DFT results

Calculations on hexagonal yttrium disilicide (constrained to the YGa2 lattice) with DFT (PBEsol) yield a mean NN distance of 2.648 Å and an average distance from the Si site to its 3 nearest neighbors of 2.402 Å.

With DFT-LDA, we obtain for a two-dimensional crystal of V3GeSe8 (biaxially strained in plane by +1.2%) a net magnetization of 0.00 Bohr magnetons per atom.

Calculations on elemental antimony (Sb) [Fm-3m, #225] with SevenNet-0 (machine-learned potential) yield a V/N of 27.6 Å3/atom. In experiments on Sb (Fm-3m), the volume is 24.49 Å³/atom (diffraction).

With DFT-LDA, we obtain for ordered GeS0.5Se0.5 [Pm, #6] (biaxially strained by +3% in the (001) plane) a V/N of 21.3 Å3/atom.